Calculated properties

Compound & Symmetry & observed & Theory & Bulk elastic modulus [GPa] \\
\hline
monoclinic CuSbBr$_4$ & #10 & - & DFT-LDA & 35 \\
Ge & - & bulk modulus = 77.2 GPa & DFT (PBEsol) & 68 \\
hexagonal ordered Si$_{0.5}$Sn$_{0.5}$ & #186 & - & MACE-MPA-0 (machine-learned potential) & 66 \\
Pb2ScTaO6 & Amm2 & - & DFT (PBEsol) & 120 \\
W4Se5Te3 & Cm & - & MACE-MPA-0+D3(BJ) (machine-learned potential) & 65 \\
orthorhombic GaInPSb & #25 & - & PET-OMat-S (machine-learned potential) & 50 \\
hexagonal Th$_5$Sb$_3$ & #193 & - & DFT (PBEsol) & 83 \\
β-CuBr & P63mc & CuBr (F-43m): bulk modulus = 38.7 GPa & GFN1-xTB (tight binding) & 50 \\
rhombohedral AlAuO$_2$ & #166 & - & MACE-MPA-0 (machine-learned potential) & 165 \\
ceria (CeO$_2$) & - & bulk modulus = 202 GPa (cubic fluorite, high-pressure powder XRD) & DFT-LDA & 206 \\
CoGe & Pm-3m & - & DFT (PBEsol) & 174 \\
rhombohedral RuMgO$_3$ & #148 & - & PET-OMat-S (machine-learned potential) & 148 \\
cubic In$_4$ZnCdO$_8$ & #216 & - & MACE-MPA-0 (machine-learned potential) & 130 \\
wurtzite GaSb & P63mc & GaSb (cubic, F-43m): bulk modulus = 55 GPa & DFT (PBEsol) & 51 \\
CdTe & - & bulk modulus = 42.4 GPa (cubic, 298 K) & CHGNet 0.3.0 (machine-learned potential) & 27 \\
pyrite IrO$_2$ & - & - & optB88-vdW & 303 \\